ScTi2W2MoC6 (space group P6_3/mmc) | r2SCAN | shear modulus G: 192 GPa | Young modulus: 476 GPa
Re2IrAl3Ge2(110) surface (space group P4mm) | r2SCAN | E_vac − EF: 4.74 eV
NiPd4O5 (space group C2/c), temperature: 300 | Boltzmann equation in PET-OMat, on a structure that the potential relaxed and DFT didn't | average κL at 300 K (MLIP, BTE): 39.27 W/m-K | κL along the highest-κL direction (BTE, MLIP, 300 K): 46.31 W/m-K | min. principal κL (300 K, BTE, MLIP): 33.28 W/m-K | κL anisotropy (max/min) at 300 K from the phonon BTE with an ML potential: 1.39 | average lattice thermal conductivity without isotope scattering at 300 K from the Boltzmann transport equation with a machine-learned interatomic potential: 42.95 W/m-K | MLIP-BTE average phonon linewidth normalized by frequency at 300 K: 0.48 %
CaTe (space group P63/mmc) | r2SCAN | calculated band gap: 2.35 eV [measured: CaTe (Fm-3m): optical gap = 4.1 eV]
Cd2AsI (space group Pmn21) | r²SCAN+rVV10 | net magnetization: 0.00 μ_B/atom
Fe5CoB2(110) surface (space group Amm2) | r2SCAN | surface formation energy: 2.55 J/m2
YAlSi2O4N2 (space group C2/c) | r2SCAN | enthalpy of formation: -2.69 eV per atom
delafossite CuGaO2 (space group R-3m) | PBEsol | mean linear thermal expansion coefficient at 300 K (full QHA, PBEsol): 7.4 ppm/K | fraction of the positive contribution to thermal expansion canceled by modes with negative Grüneisen parameters at 300 K (PBEsol): 1 %
TaCoSi (space group Pnma) | r2SCAN | shear modulus G: 150 GPa | Young modulus: 377 GPa
NiPd3Si4 (space group P21/m) | r2SCAN | B0: 167 GPa
ReNBr2 (space group Imm2) | HSE06 | calculated min. direct gap: 2.20 eV
InAl3As4 (space group P-43m), temperature: 300 | r²SCAN+rVV10 | lattice thermal conductivity along the most conductive direction at 300 K (BTE, r2SCAN): 30.44 W/m-K | κL (avg., isotopically pure, 300 K, r2SCAN-BTE): 30.52 W/m-K | four-phonon contribution to the total scattering rate of heat-carrying phonons at 300 K (BTE, r2SCAN): 13.1 % | Λ at κ_cum/κL = 0.5 (r2SCAN phonon BTE, 300 K): 265.3 nm | κph,a (300 K, r2SCAN BTE): 30.44 W/m-K | component of the lattice thermal conductivity tensor along b at 300 K (DFT-r2SCAN, BTE): 30.44 W/m-K
neodymium heptatantalate (NdTa7O19) (space group P1) | HSE06 | cell volume per atom: 13.4 Å³/atom [measured: NdTa7O19 (P-6c2): volume = 12.38 Å³/atom (diffraction)]
NaBaAgSiTe4 (space group I-4) | r2SCAN | shear modulus G: 11 GPa | Young modulus: 29 GPa
Cs4Te3O9 (space group C2) | HSE06 | net magnetization: 0.00 μ_B/atom
Zr6TiN6H2 (space group R-3m) | linear response in r²SCAN | electron-phonon coupling constant λ: 0.32